DFT results

formula & symmetry & system & measured & functional & volume [Å³ per atom] \\
\hline
RhPb2 & I4/mcm & - & volume = 21.64 Å³/atom (diffraction) & r²SCAN & 22.2 \\
monoclinic manganese silver oxide Mn₂Ag₁₅O₃ & C2/m, no. 12 & - & - & r²SCAN & 15.7 \\
cubic LiAg₂Al intermetallic & Fm-3m, no. 225 & - & volume = 15.74 Å³/atom (diffraction) & GGA-PBE & 15.9 \\
monoclinic strontium lutetium uranium oxide Sr₂LuUO₆ & P2₁/c, no. 14 & - & - & r2SCAN+U & 15.0 \\
Ni9Ga7 & Immm & - & - & r²SCAN & 11.7 \\
hexagonal Ti₃Re₃Si₂B & P-62m, no. 189 & NM calculation & - & r²SCAN & 13.4 \\
Ag5Fe3Ga2S10 & Pm & - & - & r2SCAN+rVV10 & 20.8 \\
tetragonal cobalt beryllium silicide Co₅Be₄Si & P4/m, no. 83 & - & - & r²SCAN & 8.8 \\